compound & space group & system & method & calculated widest DOS gap near the Fermi level E$_{F}$ [eV] & calculated HOMO-LUMO gap [eV] & experiment \\
\hline
Cd$_{2}$STe & Pmn2$_{1}$, orthorhombic & - & r²SCAN & 0.821 & 0.821 & - \\
Al2CO & I-42d & F substituting for O, 1 in 8 & HSE06 & 2.431 & 0.000 & - \\
Sr$_{2}$SiS$_{4}$ & Ama2, orthorhombic & - & HSE06 & 4.433 & 4.433 & Sr2SiS4 (monoclinic P21/m): band gap 4.35 eV (powder, diffuse reflectance) \\
Sn2PtS3Se3 & P3m1 & - & BEEF-vdW & 0.472 & 0.472 & - \\
Mo$_{2}$WSe$_{4}$Te$_{2}$ & - & S$_\text{Se}$ defect (site 2 of 4) in a sheet, 1 in 12 & HSE12 & 2.123 & 2.123 & - \\
Sb2Se2Te & R3m & Ge substituting for Sb (next to 6 Se), 1 in 14 & r²SCAN+rVV10 & 0.606 & 0.000 & - \\
GeSb$_{4}$STe$_{6}$ & P-3m1, trigonal & Bi$_\text{Sb}$ defect (next to 6 Te), 1 in 12 & BLYP & 0.239 & 0.239 & - \\
PdPb$_{2}$Cl$_{6}$ & P2$_{1}$/c, monoclinic & Br$_\text{Cl}$ defect (site 3 of 3), 8.33% Br & HSE06 & 2.962 & 2.962 & - \\